Q: What does r²SCAN give for NSSc2 in No. 166 (spin-orbit: if heavy)?
A: The resistivity at 300 K of a square wire 8 nm wide in r2SCAN, with any correction for spin-orbit coupling is 35.8 μΩ cm.

Task: estimate the r2SCAN+rVV10 result for the (103) face of trirutile O6Ta2Zn.
Answer: surface energy 1.50 J/m2

Task: estimate the vdW-DF3-opt2 result for BiMoO4 in No. 52.
Answer: density 7.58 g/cm³, energy above competing phases 65 meV/atom and states at Fermi level 0.32 per eV per atom

Task: estimate the Boltzmann equation in r2SCAN+U result for Mg2O3V in No. 164 (remark: without scattering by spins).
Answer: ratio of the best direction's lattice thermal conductivity to the worst's at 300 K by the Boltzmann equation in r2SCAN+U 1.36, lattice thermal conductivity in its worst direction at 300 K by the Boltzmann equation in r2SCAN+U 24.99 W/(m K) and mean lattice thermal conductivity in r2SCAN+U at 300 K 31.06 W/(m K)

Task: estimate the r²SCAN result for L12 FePt3 in Pm-3m.
Answer: net magnetic moment 0.00 μB/atom
In experiments on Fe0.25Pt0.75 (alloy, Fm-3m), the saturation moment per atom is 0.94 μB (4.2 K, magnetization).

Task: estimate the r2SCAN's bands fitted to HSE06's (with spin-orbit coupling) result for Mg3Se4Zn in No. 31 (temperature: 900, bands: hse06, doping: 19).
Answer: band gap of the bands used, in HSE06 with spin-orbit coupling, negative for an overlap 3.26 eV

Task: estimate the r²SCAN result for Fe4Al3 in I4/mmm.
Answer: bulk modulus 141 GPa

Q: What does r²SCAN give for C40 Ge2Nb?
A: The volume is 16.2 Å³/atom.

Q: What does r²SCAN give for AgZr2 in No. 139 (spin-orbit: if heavy)?
A: The logarithmic mean energy of the phonons that couple is 10.8 meV and the product of λ and the phonons' mean square energy in r2SCAN, with any correction for spin-orbit coupling is 73 meV².

Q: What does HSE06 give for rock-salt GeTe?
A: The calculated least direct gap is 0.42 eV.

Q: What does HSE06 give for InLa3O6 in No. 36?
A: The calculated least direct gap is 4.41 eV.

Q: What does Boltzmann equation in r2SCAN, with S's mass set to 30 give for stannite CuInS4Zn2 (temperature: 300, mass of: S, mass: 30.0)?
A: The mean lattice thermal conductivity at 300 K by the Boltzmann equation in r2SCAN, with one element's mass changed is 13.65 W/(m K), the lattice thermal conductivity in its best direction at 300 K by the Boltzmann equation in r2SCAN, with one element's mass changed is 13.67 W/(m K), the lattice thermal conductivity in its worst direction at 300 K by the Boltzmann equation in r2SCAN, with one element's mass changed is 13.60 W/(m K), the ratio of the best direction's lattice thermal conductivity to the worst's at 300 K by the Boltzmann equation in r2SCAN, with one element's mass changed is 1.00, the mean lattice thermal conductivity with one isotope of each element at 300 K by the Boltzmann equation in r2SCAN, with one element's mass changed is 13.86 W/(m K) and the mean width of the phonons, as a share of their frequency, at 300 K by the Boltzmann equation in r2SCAN, with one element's mass changed is 1.30 %.